Simulation summary

compound; space group; case; theory; cell volume per atom [Å³/atom]; measured
Zr₂Ti₄NbN₇; R3̄m; -; r²SCAN+rVV10; 10; -
Sn; Ia-3; -2% uniaxial strain along [001]; rev-vdW-DF2; 34; unstrained Sn (I41/amd): volume = 27.06 Å³/atom (298 K, diffraction)
Hf₃TiN₄; Pm3̄m; [111] axis strained uniaxially by +1%; DFT (PBE); 11; -
Ga₇As₆Sb; I4̄m2; -1.6% (001) biaxial strain; DFT (PBEsol); 23; -
Li2ClBr; P3m1; -; r2SCAN meta-GGA; 23; -
SnPb₂Si₃Ge₆; P31m; -; PET-OMat-S (machine-learned potential); 27; -
Y₂ScAlN₄; R3̄m; +1.5% (101̄0) biaxial strain; r2SCAN meta-GGA; 12; -
SnWS₂Se₂; P3m1; -; rev-vdW-DF2; 22; -
zinc-blende CdSe; F-43m; -; DFT (PBE); 30; CdSe (P63mc): volume = 28.05 Å³/atom (diffraction)
rock-salt LaS; Fm3̄m; -; PW91; 26; volume = 24.24 Å³/atom (diffraction)
W₃VS₅Se₃; P3m1; -; rev-vdW-DF2; 19; -
Tl₂PBr; P4/mmm; -; SevenNet-0 (machine-learned potential); 25; -